With rev-vdW-DF2, we obtain for GeBiSbS4 (R3m) a heat of formation of -0.39 eV per atom.

With optB88-vdW, we obtain for AuAgSn2 (P3m1) (remark: doubtful: it includes the strain energy of another functional's geometry) a heat of formation of -0.08 eV per atom.

With PBE, we obtain for Co8Mn4Sm (I4/mmm) a heat of formation of 0.03 eV per atom.

When O3PbTi (macedonite, P4mm) is measured, the formation enthalpy is -1198.7 kJ/mol (298.15 K). With SevenNet-l3i5 (machine-learned potential), we obtain for cubic O3PbTi (Pm-3m) (initialized in Pm-3m symmetry) a heat of formation of -2.29 eV per atom.

Experiment gives TiZrO4 (alloy, Pbcn) a formation enthalpy of -2024 kJ/mol (298.15 K, oxide-melt solution calorimetry). With r2SCAN, we obtain for TiZrO4 (R-3m) (remark: doubtful: it includes the strain energy of another functional's geometry) a heat of formation of -3.37 eV per atom.

Calculations on AlIn5N6 (Pmm2) with PBE yield a heat of formation of -0.08 eV per atom.

Calculations on MgO3Zn2 (Cm) (Cm ordering, 39% unlike pairs) with MACE-MPA-0 (machine-learned potential) yield a heat of formation of -1.96 eV per atom.

With LDA, we obtain for LaLuNb2O8 (C2) a heat of formation of -3.46 eV per atom.